Calculated properties

r2SCAN predicts that Sr2Pd3AgIn4 (P-4m2) has a volume per atom of 24 Å³/atom.
r2SCAN gives Y<sub>3</sub>Mg<sub>3</sub>Pd<sub>2</sub>Zn (P-62m) a volume per atom of 22 Å³/atom.
r2SCAN gives CoNi<sub>8</sub>Ir<sub>2</sub> (C2/m) a volume per atom of 11 Å³/atom.
r2SCAN gives ScCrPd<sub>6</sub> (P4/mmm) a volume per atom of 15 Å³/atom.
r²SCAN+rVV10 gives La<sub>5</sub>Sn<sub>2</sub>Te<sub>2</sub> (Cmce) a volume per atom of 33 Å³/atom.
r²SCAN+rVV10 gives TlScSnS<sub>3</sub> (Cmcm) a volume per atom of 27 Å³/atom.
r2SCAN gives Co3NiAl4 (P4/mmm) a volume per atom of 12 Å³/atom.
r²SCAN+U+rVV10 gives FeSbO<sub>2</sub>Cl (P1) a volume per atom of 16 Å³/atom.
r2SCAN gives PdPtAu (P3m1) a volume per atom of 16 Å³/atom.
r2SCAN gives BaAu<sub>5</sub> (P6/mmm) a volume per atom of 22 Å³/atom. Experimentally, it has a volume of 21.23 Å³/atom (diffraction).
r2SCAN gives Ba<sub>8</sub>IrPdPt<sub>2</sub> (Cmmm) a volume per atom of 43 Å³/atom.
r2SCAN gives Hf<sub>6</sub>Zn<sub>5</sub>Ga (Immm) a volume per atom of 18 Å³/atom.
r2SCAN gives GdRh2Si2 (I4/mmm) a volume per atom of 16 Å³/atom.
r²SCAN+rVV10 predicts that ordered Ge<sub>0.75</sub>Si<sub>0.25</sub>Te (Pmn2<sub>1</sub>) has a volume per atom of 26 Å³/atom.
r2SCAN predicts that YPt3 (P63/mmc) has a volume per atom of 17 Å³/atom. Measurements on YPt3 (Pm-3m) find a volume of 16.84 Å³/atom (diffraction).
r²SCAN+rVV10 gives Cs2PtVS4 (Fddd) a volume per atom of 28 Å³/atom.
r²SCAN+rVV10 gives K3SrMg2Cl9 (P-3m1) a volume per atom of 28 Å³/atom.
r2SCAN predicts that Ho<sub>5</sub>Ni<sub>2</sub>Sb (I4/mcm) has a volume per atom of 24 Å³/atom. When it is measured, the volume is 23.85 Å³/atom (diffraction).
r2SCAN predicts that TaV<sub>5</sub>C<sub>6</sub> (C2/m) has a volume per atom of 9 Å³/atom.
r2SCAN gives Pt<sub>2</sub>ZnAl<sub>2</sub> (P-3m1) a volume per atom of 16 Å³/atom.
r2SCAN predicts that ScMnCo4 (F-43m) has a volume per atom of 13 Å³/atom.
r2SCAN gives Hf4SiN3 (P63/mmc) a volume per atom of 13 Å³/atom.
r²SCAN+U gives Rb2Mn2(SO4)3 (P213) a volume per atom of 14 Å³/atom. When it is measured, the volume is 14.02 Å³/atom (294 K, diffraction).
r2SCAN gives Cu<sub>2</sub>AgZn<sub>8</sub> (C2/m) a volume per atom of 14 Å³/atom.
r2SCAN predicts that LiInMo<sub>2</sub>O<sub>8</sub> (P2<sub>1</sub>/c) has a volume per atom of 15 Å³/atom. In the lab, it shows a volume of 14.73 Å³/atom (diffraction).
r²SCAN+rVV10 gives Rb<sub>2</sub>LaDyS<sub>4</sub> (P2/m) a volume per atom of 29 Å³/atom.
r2SCAN gives MnPt<sub>2</sub>Cu<sub>5</sub> (Pbam) a volume per atom of 13 Å³/atom.
r²SCAN+rVV10 gives AuSb2H4F16 (P-1) a volume per atom of 12 Å³/atom. Experimentally, it has a volume of 12.93 Å³/atom (diffraction).
r²SCAN+rVV10 gives La<sub>4</sub>BiAs<sub>2</sub> (Cmcm) a volume per atom of 33 Å³/atom.
r2SCAN predicts that YSc<sub>2</sub>RhPd<sub>2</sub>Sn<sub>3</sub> (Amm2) has a volume per atom of 20 Å³/atom.
r²SCAN+rVV10 predicts that C<sub>24</sub>H<sub>16</sub>Au<sub>2</sub>N<sub>8</sub>Pt (P-1) has a volume per atom of 11 Å³/atom.
r²SCAN+U gives Na4FeRhO6 (C2) a volume per atom of 11 Å³/atom.